Computed values

LDA predicts that a sheet of WMoSSe3 [Pmn21] (1 layer) (remark: doubtful) has an electron affinity χ of 3.91 eV.
PBEsol predicts that vanadium on the Si site (next to 3 N and 1 O) in BaN8OSi6 [Cm] (1 in 12) (remark: doubtful: it relaxed to a cell whose proportions differ from the given one's by over 8%) has a net μ_spin per cell of 0.999 μB and a largest local spin magnetic moment μ_spin of 0.899 μB.
GW (G0W0@PBEsol) predicts that AlGaS3 [Cm] has a calculated band gap of 2.37 eV.
HSE06+D3(BJ) predicts that the (11-20) surface plane of CdS2Zn [P3m1] (7.9 Å film) has a calculated band gap of 3.32 eV.
PET-OMat-S (machine-learned potential) gives a neutral vacant Ni site (site 1 of 2) in CoNi4Si10 [Immm] (30-atom cell, from the pure elements) a defect formation enthalpy ΔH_f of 2.51 eV.
PBEsol predicts that B2 FeRh [Pm-3m] has a V/N of 13.0 A^3/atom. In experiments on FeRh (Pm-3m), the volume is 13.41 Å³/atom (diffraction).
PBE+D3(BJ) gives GaInSSe [R3m] a formation energy from the elements of -0.54 eV/atom.
PBEsol predicts that Mo on the Ti site in N2TiZr [R-3m] (1 in 7) has a DOS within ~0.4 eV of E_F of 0.406 states/eV per atom.
r2SCAN predicts that neutral interstitial Mg in Cd4MgSe6Zn [Cm] (36-atom cell, from the pure elements) has a defect formation enthalpy ΔH_f of 0.52 eV.
PBE predicts that B8CrMn [C2/m] has a DOS within ~0.2 eV of E_F of 0.162 states/eV per atom.
PBEsol gives the (110) surface of MoB [I41/amd] (6.6 Å film) an average distance from each atom to its closest neighbor of 1.999 Å, a film thickness t from the outermost nuclear positions of 5.348 Å and a separation of the closest pair of atoms of 1.763 Å.
r2SCAN predicts that Ge4OS3 [Pm] (remark: doubtful: it includes the strain energy of another functional's geometry) has a formation energy from the elements of -0.43 eV/atom.
rSCAN gives Pb4SnTe5 [C2/m] a calculated largest energy gap near the Fermi level of 0.716 eV and a calculated occupied-unoccupied gap of 0.716 eV. As measured, Pb0.8Sn0.2Te (alloy, Fm-3m) has a band gap of 0.21 eV (300 K, p-type, electrolyte contact, near-surface region, capacitance-voltage extrapolation).
LDA gives the (0 1 0) surface plane of GeNi2Si [Pmc2_1] (16.9 Å film) (remark: doubtful: it includes the strain energy of another functional's geometry) a surface energy per unit area of 2.37 J m-2.
vdW-DF-cx predicts that Sc on the vanadium site (site 2 of 2) in CrO8V3 [Cmmm] (1 in 6) (remark: doubtful: it includes the strain energy of another functional's geometry) has a ΔE_sub of -2.23 eV.
PBE predicts that the (1 0 0) surface plane of MgO2Zn [Cmmm] (15.7 Å film) has a vacuum work function of 5.89 eV.